First-principles data

compound  symmetry  system  measured  functional  remark  result
IrSi  P21/c  -  -  WC  -  calculated band-gap energy 0.00 eV
Cs2 F6 La1 Rb1  Fm-3m, #225  -  -  PBEsol  -  calculated Eg^dir 5.711 eV
Mn1 P1 Ru1  P-62m, #189  -  -  HSE06  not the ground state  ΔHf -0.75 eV per atom
Cr2 Hf3 In3  Immm, #71  -  -  SOGGA  not the ground state  mean density of states in a window of roughly ±0.2 eV centred on EF 0.776 states/eV per atom; spin polarization near EF -10.53 %; largest local spin magnetic moment μ_spin 2.542 μB
Al1 H5 Na2  P4/mmm, #123  +2.4% biaxial strain in the (110) plane  -  LDA  -  lowest photon energy hν with α ≥ 10 μm⁻¹ 4.559 eV; reflectivity R(λ = 589 nm) 10.63 %; real part of the complex refractive index at 589 nm 1.968; extinction coefficient k at 589 nm 0.002; real part of the complex refractive index at 193 nm 2.243; extinction coefficient k at 193 nm 1.767
NiSiP2  P-4m2  -0.5% biaxial strain in the (001) plane  -  GAM  -  atomic volume 16.7 A^3/atom
C8H6Br4  P-1  at 8 GPa  C8H6Br4 (P-1) at ambient pressure: volume 14.70 Å³/atom (100 K, diffraction)  rVV10  -  atomic volume 11.1 A^3/atom
Ba2 Mg1 O6 Se1  Fm-3m, #225  +2.4% biaxial strain in the (001) plane  -  revTPSS  -  atomic volume 13.0 A^3/atom